DFT results

Zn3SeTe2 (Imm2, No. 44) by TPSS → volume 27 Å³ per atom
CdSnO2 (P4mm, No. 99) by optB88-vdW → volume 18 Å³ per atom
LaPt3B (P6/mmm, No. 191), biaxial ε∥ = +0.8%, (0001) plane by MACE-MPA-0 (machine-learned potential) → volume 17 Å³ per atom
Sn8S7Se (Fmm2, No. 42) by DFT (LDA) → volume 23 Å³ per atom
Ga2Al2N2AsP (P2, No. 3), biaxial ε∥ = +1%, (001) plane by MACE-MPA-0 (machine-learned potential) (remark: doubtful: it relaxed to a cell whose proportions differ from the given one's by over 8%) → volume 16 Å³ per atom
Al2PAs (P3m1), +2.4% biaxial strain in the (0001) plane by r2SCAN+D3(BJ) → volume 22 Å³ per atom
beta-Ga2O3 (C2/m) by GFN1-xTB (tight binding) → volume 11 Å³ per atom; vs experiment: volume 10.44 Å³/atom (273 K, diffraction)
beta-gallium selenide by PBE+D4 → volume 24 Å³ per atom; vs experiment: volume 24.13 Å³/atom (diffraction)
TiSi2TaC4 (P3m1), +0.8% biaxial strain in the (11-20) plane by DFT-PBE → volume 12 Å³ per atom
Cs4HgCdTe2 (R-3m, No. 166), biaxial ε∥ = -2%, (0001) plane by PET-OMAD-S (machine-learned potential) → volume 41 Å³ per atom
TiWGe (P-62m, No. 189), P = 12 GPa by DFT-PBE → volume 15 Å³ per atom
CuAu-I-type Ga2SbAs by PET-OMAD-S+D3(BJ) (machine-learned potential) → volume 25 Å³ per atom
Lu2Bi2AsCl (P3m1, No. 156), P = 1 GPa by PBE+D3(BJ) → volume 27 Å³ per atom
Sn2Ge3Si3 (Cm) by PET-MAD-S 1.6 (machine-learned potential) → volume 25 Å³ per atom
hcp titanium, P = 8 GPa by GFN1-xTB (tight binding) → volume 17 Å³ per atom; vs experiment: Ti (P63/mmc) at ambient pressure: volume 17.66 Å³/atom (diffraction)
Zn4S3Se (P3m1) by PET-MAD-S 1.6 (machine-learned potential) → volume 20 Å³ per atom